Calculated properties

DFT-PBE predicts that monoclinic TiZrO₄ [Pc, no. 7] (lattice fixed to that of HfZrO₄) (remark: doubtful) has a hole mass (harmonic mean over directions) of 1.631 m_e.
DFT-PBE predicts that Mg3ZnS4 [Pm-3m] has a lowest optical phonon at the zone centre (negative if imaginary) of 45.58 cm⁻¹.
DFT-PBEsol predicts that tetragonal TiZr₂HfO₈ [I4̄2m, no. 121] (remark: doubtful: the cell is unstable against strain in DFT) has an elastic constant C11 of 408.2 GPa, an elastic constant C12 of 161.2 GPa, an elastic constant C13 of 97.82 GPa, an elastic constant C33 of 321.2 GPa and an elastic constant C44 of 24.48 GPa.
DFT-PBE predicts that orthorhombic ZrTiCrN₃ [Imm2, no. 44] has a net magnetic moment of 0.4 μB/atom.
MACE-MPA-0 (machine-learned potential) gives monoclinic AlYO₃ [Cc, no. 9] a volume of 15 Å³/atom. Experiment gives AlYO3 (P63/mmc) a volume of 12.34 Å³/atom (diffraction).
DFT-r2SCAN predicts that monoclinic Nb₄TiZrN₆ [C2, no. 5] (+1.6% biaxial strain parallel to (001)) has a volume of 11 Å³/atom.
MACE-MPA-0 (machine-learned potential) gives trigonal SnCu₂GeO₄ [P3̄m1, no. 164] a formation energy of -1.0 eV/atom.
DFT-PBE predicts that chalcopyrite MgSiP₂ [I4̄2d, no. 122] (under uniaxial strain of -0.8% in the [001] direction) has a volume of 21 Å³/atom. When unstrained MgSiP2 (I-42d) is measured, the volume is 20.65 Å³/atom (diffraction).
revPBE gives W [Im-3m] a density of states at the Fermi level of 0.429 states/eV per atom, a mean Fermi velocity of 8.041 10⁵ m/s, a shear modulus (Hill average) of 144.8 GPa, a Young's modulus (Hill average) of 374.0 GPa, an elastic constant C11 of 506.9 GPa and an elastic constant C12 of 194.7 GPa. Experiment gives it a shear modulus of 150 GPa, a Young's modulus of 411 GPa (isotropic), a C11 of 523.27 GPa (bcc, single crystal, 300 K, adiabatic) and a C12 of 198 GPa (bcc, single crystal, 298 K).
RPBE gives monoclinic BiPb₂PS₆ [C2/m, no. 12] a theoretical band gap of 0.0 eV.
PET-OMat-S+D3(BJ) (machine-learned potential) gives trigonal In₄TeSe₂S [P3m1, no. 156] (remark: without LO-TO splitting) a highest zone-center phonon frequency of 246 cm-1.
PBE+D3(BJ) predicts that Al6P2As3Sb [Cm] (+1.6% uniaxial strain along [001], other dimensions held) has a mean electron effective mass of 0.16 m_e.
PBE+D3 gives trigonal GaInN₂ [P3m1, no. 156] (under uniaxial strain of -3% in the [112̄0] direction) a volume of 14 Å³/atom.
MACE-MPA-0 (machine-learned potential) gives orthorhombic ZrHf₄C₂N₃ [Imm2, no. 44] a shear modulus (Hill average) of 173.7 GPa and a Young's modulus (Hill average) of 429.9 GPa.
DFT-PBEsol predicts that tetragonal CuO [P4₂/mnm, no. 136] has a density of states within about 0.2 eV of the Fermi level of 1.003 states/eV per atom.
MS2 predicts that Sr2ZrRuO6 [I4/m] has a density of states within about 0.4 eV of the Fermi level of 0.232 states/eV per atom, a spin polarisation near the Fermi level of -95.42 % and a largest spin moment on one atom of 1.427 μB.
MEAM (force field) gives tetragonal Ni₈CoMn₃ [P4/mmm, no. 123] (remark: without LO-TO splitting) a highest zone-center phonon frequency of 316 cm-1.
DFT-r2SCAN gives hexagonal TaPBr [P6̄m2, no. 187] a theoretical band gap of 0.0 eV.
DFT-r2SCAN gives cubic SnNb₃ [Pm3̄m, no. 221] (under 1.5 GPa) a volume of 19 Å³/atom. In the lab, SnNb3 (Pm-3n) at ambient pressure shows a volume of 18.42 Å³/atom (diffraction).
SevenNet-0 (machine-learned potential) gives CoPdGe [P4/nmm] a volume of 14 Å³/atom.
DFT-PBE predicts that magnesite (MgCO3) [R-3c] (+3% biaxial strain in the (0001) plane, other dimensions held) has a lowest optical phonon at the zone centre (negative if imaginary) of 180.9 cm⁻¹, a mean electronic relative permittivity of 2.726, a long-wavelength refractive index (mean over directions) of 1.651 and a birefringence (extraordinary less ordinary index) of -0.205. When unstrained MgCO3 (magnesite, R-3c) is measured, the refractive index is 1.65 (orientation-averaged, visible, relative to air) and the size of the birefringence is 0.191 (at 589 nm).
DFT-PBE predicts that a 2D sheet of GaTe has a theoretical smallest direct gap of 1.661 eV.
PET-OMAD-S (machine-learned potential) predicts that trigonal Be₃Cd₃SSe₅ [P3m1, no. 156] has an elastic constant C44 of 18.91 GPa, a Poisson's ratio (Hill average) of 0.328, a longitudinal speed of sound in a polycrystal of 4.282 km/s, a transverse speed of sound in a polycrystal of 2.168 km/s and an elastic Debye temperature of 259.5 K.
rigid-ion Morse (force field) predicts that rhombohedral Ge₃SiO₈ [R3̄, no. 148] (-1% biaxial strain parallel to (101̄0)) has a volume of 9 Å³/atom.